First-principles data

Within HSE06 hybrid DFT, InN4ScY2 (space group P2/c, #13) is found to have a calculated band gap of 2.1 eV. Within r2SCAN meta-GGA, brianite (CaMgNa2O8P2) is found to have a calculated band gap of 6.1 eV. Within GW (G0W0@r2SCAN), Be5CN2 (space group P63mc, #186) is found to have a calculated band gap of 3.3 eV. Within r2SCAN meta-GGA, BeSiTi (space group Pnma, #62) is found to have a calculated band gap of 0.0 eV. Mg3ZnS4 (space group P-43m) was studied in HSE06 hybrid DFT, where its calculated band gap equals 4.1 eV. SrCrO4 (space group Ia-3d) was studied in r2SCAN+rVV10, where its calculated band gap equals 3.0 eV. Experiment gives SrCrO4 (P21/c) a band gap of 2.44 eV (powder, UV-visible diffuse reflectance). Within r2SCAN meta-GGA, TiS2 (space group P-3m1) is found to have a calculated band gap of 0.2 eV. Experimentally, TiS2 (P-3m1) has an optical gap of 0.7 eV (C6, 298 K, Ti1+xS2, x near 0). Within HSE06 hybrid DFT, As2Cd3In3PSe3 (space group Pmm2, #25) is found to have a calculated band gap of 0.9 eV.